Compound; Symmetry; Functional; Shear modulus of elasticity [GPa]; Young modulus [GPa]; observed
anti-Ruddlesden–Popper Ca4Bi2O; -; DFT-r2SCAN; 34; 83; -
monoclinic titanium niobium carbide TiNb5C4; C2/m; DFT-r2SCAN; 115; 296; -
tetragonal barium manganese oxide Ba2MnO4; I4/mmm; DFT-r2SCAN; 56; 144; -
Sr2FeAl3O8; P21; DFT-r2SCAN; 43; 108; -
orthorhombic Ba-Pd-Sn compound BaPd2Sn; Pmmn; r2SCAN+rVV10; 18; 50; -
hexagonal manganese(II) sulfide; P63/mmc; DFT-r2SCAN; 41; 105; -
manganese metagermanate perovskite; -; DFT-r2SCAN; 116; 295; -
magnesite (magnesium carbonate); -; DFT-r2SCAN; 72; 179; shear modulus 68 GPa (Voigt-Reuss-Hill average of ultrasonic constants), Young's modulus 169.7 GPa (magnesite)
tetragonal magnesium cadmium zinc selenide MgCdZn2Se4; I-42m; DFT-r2SCAN; 22; 58; -
orthorhombic protactinium manganese silicide PaMnSi; Pnma; DFT-r2SCAN; 66; 163; -
orthorhombic lutetium manganese silicide LuMnSi; Pnma; DFT-r2SCAN; 67; 162; -
orthorhombic manganese iron boride Mn2FeB2; Cmmm; DFT-r2SCAN; 147; 358; -
monoclinic Nb1 Sb1 Te1; C2/m; r2SCAN+rVV10; 37; 95; -
CaZn2O3; Imm2; DFT-r2SCAN; 25; 71; -
tetragonal thallium copper sulfide TlCu4S3; P4/mmm; DFT-r2SCAN; 18; 49; -
orthorhombic Ag2 S2 Se1 Sn1; Cmc21; r2SCAN+rVV10; 11; 30; -